Computed values

2H-WS<sub>2</sub>, biaxially strained by -1.5% in the (0001) plane by HSE06@PBE -> computed band gap 1.52 eV [expt.: unstrained WS2 (P63/mmc): band gap 1.49 eV (scanning tunnelling spectroscopy)]
orthorhombic TaSbO<sub>5</sub> [Pmc2<sub>1</sub>, no. 26] by r²SCAN -> computed band gap 0.82 eV
Mg2SnSiO6 [R3], -3% uniaxial strain along [0001] by LDA -> computed band gap 3.39 eV
AlInSb2 [F-43m] by HSE06 -> computed band gap 1.38 eV
Ge3Si3N8 [C2], +3.6% uniaxial strain along [100], other dimensions held by HSE06@PBE -> computed band gap 3.73 eV
orthorhombic MnFeNi [Imm2, no. 44] by PBEsol (remark: doubtful) -> computed band gap 0.00 eV
monoclinic InGa<sub>3</sub>Al<sub>2</sub>Sb<sub>6</sub> [Cm, no. 8] by PBE -> computed band gap 0.00 eV
monoclinic HfZrO<sub>4</sub> [P2<sub>1</sub>/m, no. 11], biaxially strained by -1% in the (001) plane by HSE06@PBE -> computed band gap 6.25 eV
trigonal K<sub>2</sub>GeF<sub>6</sub>, -0.75% strain applied along the [0001] axis by HSE06@PBE -> computed band gap 8.47 eV
Sr2SnS4 [Ama2], +2.4% biaxial strain in the (010) plane by PBEsol -> computed band gap 2.31 eV
hexagonal InTaC<sub>2</sub> [P6<sub>3</sub>mc, no. 186] by HSE06 -> computed band gap 1.21 eV
trigonal CsAu<sub>3</sub>Se<sub>2</sub> [P-3m1, no. 164], biaxially strained by -0.75% in the (10-10) plane by GW (G₀W₀@PBE) -> computed band gap 1.97 eV
monoclinic PbSi<sub>3</sub>C [C2/m, no. 12], 2 GPa by r²SCAN+rVV10 -> computed band gap 0.00 eV
GeSe, nanosheet, uniaxial ΔL/L<sub>0</sub> = -2% along the in-plane direction orthogonal to a shortest lattice vector by HSE06 -> computed band gap 1.16 eV
wurtzite AlSb [P6<sub>3</sub>mc, no. 186], biaxially strained by -1% in the (10-10) plane by PBEsol -> computed band gap 0.89 eV [expt.: unstrained AlSb (sphalerite, F-43m): band gap 1.6 eV (298 K)]
tetragonal AgGaS<sub>2</sub> [P-4m2, no. 115] by HSE06+D3(BJ) -> computed band gap 1.85 eV [expt.: AgGaS2 (I-42d): band gap 2.7 eV (300 K, thermal gap)]
hexagonal W<sub>3</sub>MoS<sub>8</sub> [P-6m2, no. 187] by r²SCAN+rVV10 -> computed band gap 0.92 eV [expt.: Mo0.25W0.75S2 (alloy, P63/mmc): optical gap 1.9 eV (1 layer, reflectance contrast at room temperature)]
monoclinic TiSi<sub>2</sub>O<sub>6</sub> [C2, no. 5], -3.6% strain applied along the [010] axis by GLLB-SC -> computed band gap 6.66 eV
monoclinic Sn<sub>4</sub>SSe<sub>3</sub> [Pm, no. 6], 6 GPa by LDA (remark: doubtful: the gap is so narrow that the bands may be crossed or inverted) -> computed band gap 0.03 eV [expt.: Sn4SSe3 (alloy, Pnma) at ambient pressure: band gap 0.94 eV (300 K)]
Lu2YSc3O9 [P3m1], +3% biaxial strain in the (0001) plane by WC -> computed band gap 3.22 eV
rhombohedral GaAlAsSb [R3m, no. 160], biaxially strained by +0.8% in the (0001) plane by PBE+D4 -> computed band gap 0.00 eV
monoclinic Ge<sub>2</sub>STe [Cm, no. 8] by PBE0 -> computed band gap 1.30 eV
trigonal YInGa<sub>2</sub>O<sub>6</sub> [P-3m1, no. 164] by PBEsol (remark: doubtful) -> computed band gap 1.89 eV
hexagonal MgGa<sub>2</sub>SiO<sub>6</sub> [P-6m2, no. 187] by HSE03 -> computed band gap 1.57 eV
tetragonal Ca<sub>2</sub>CuO<sub>2</sub>Cl<sub>2</sub> [I4/mmm, no. 139], biaxially strained by +1.2% in the (001) plane by PBEsol -> computed band gap 0.00 eV [expt.: unstrained Ca2CuO2Cl2 (I4/mmm): optical gap 2.04 eV (charge-transfer peak in steady-state reflectivity at room temperature)]
LiMnO2 [P2/c], +1.5% shear strain between [001] and [010] by PBE (remark: doubtful: the differences between the cells may be largely numerical noise or rounding) -> computed band gap 1.27 eV
hexagonal LiRuN [P6<sub>3</sub>mc, no. 186] by LDA -> computed band gap 0.29 eV
rhombohedral Li<sub>2</sub>NbBiO<sub>6</sub> [R3, no. 146] by HSE06@PBE -> computed band gap 2.78 eV
tetragonal Zn<sub>2</sub>SSe [P-4m2, no. 115] by HSE06@PBE -> computed band gap 2.51 eV
monoclinic Pt<sub>2</sub>GeSi [P2<sub>1</sub>/m, no. 11], biaxially strained by +1% in the (010) plane by PBE -> computed band gap 0.00 eV
InVSe4 [P2/m], +4.5% shear strain between [001] and [010] by PBE+D3(BJ) -> computed band gap 0.00 eV
PtNiCu3 [P3m1], on the lattice of PtNiAl3 by PBE -> computed band gap 0.00 eV